Calculated properties

When CuNiAuHf in Pmmm is calculated with LDA (VWN), the theoretical E_g is 0.00 eV. When KCdTlCl6 in P312 is calculated with DFT-PBEsol (remark: without LO-TO splitting), the highest phonon wavenumber at q = 0 (without LO–TO splitting) is 243 cm-1. We ran r2SCAN+SOC on MAX-phase GaSc2C and found that its electronic density of states near the Fermi level (within about 0.2 eV) is 0.572 states/eV per atom. When Hf2RuCu in Fm-3m (+1.6% uniaxial strain along [110]) is calculated with PET-OMAD-S (machine-learned potential), the lowest Γ-point phonon frequency excluding acoustic modes (imaginary reported as negative) is 83.52 cm-1. When NaTl2GaF6 in P-3m1 is calculated with DFT-PBEsol, the average volume per atom is 18.3 Å³ per atom. When wurtzite CdS (-2.25% uniaxial strain along [1-100], other dimensions held) is calculated with HISS+SOC (remark: without LO-TO splitting), the highest phonon wavenumber at q = 0 (without LO–TO splitting) is 317 cm-1. When CdS (F-43m) is measured, the highest zone-centre phonon is 246 cm⁻¹ (film, 4.1 nm, 100 K, in situ resonant Raman). We ran DFT (LDA) on hexagonal GaInO3 and found that its elastic stiffness c33 is 302.8 GPa, its elastic stiffness c44 is 97.39 GPa, its Poisson's ratio (Voigt–Reuss–Hill average) is 0.325, its speed of sound (longitudinal, polycrystalline) is 6.718 km/s, its polycrystalline transverse sound velocity is 3.421 km/s and its θ_D from the mean sound velocity is 510.3 K. When AgZr2Lu2 in I4/mmm is calculated with DFT (LDA), the electronic density of states near the Fermi level (within about 0.2 eV) is 1.228 states/eV per atom. When V6Mo3MnCr2 in Cmmm (+2.4% uniaxial strain along [010]) is calculated with DFT-HSE06, the electronic density of states near the Fermi level (within about 0.4 eV) is 0.581 states/eV per atom. When Al2SSe2 in Cm is calculated with LAK (remark: doubtful: it includes the strain energy of another functional's geometry), the heat of formation is -1.05 eV/atom. We ran HISS on LaHS2 in P21/m and found that its theoretical E_g is 3.75 eV. We ran DFT-HSE06 on CuBaAs in P-6m2 and found that its average volume per atom is 25.2 Å³ per atom. We ran DFT-PBEsol on Cd6S5Se in C222 and found that its average electron effective mass is 0.10 mₑ. When Sr2ZnWO6 in I4/m is calculated with DFT-PBEsol, the theoretical E_g is 3.01 eV. When Ti2PtIn in P4/mmm is calculated with AM05, the heat of formation is -0.51 eV/atom. When Rh4Cd3MgGe2 in Cm is calculated with PET-OMat-S (machine-learned potential), the polycrystalline transverse sound velocity is 2.080 km/s and the θ_D from the mean sound velocity is 264.9 K.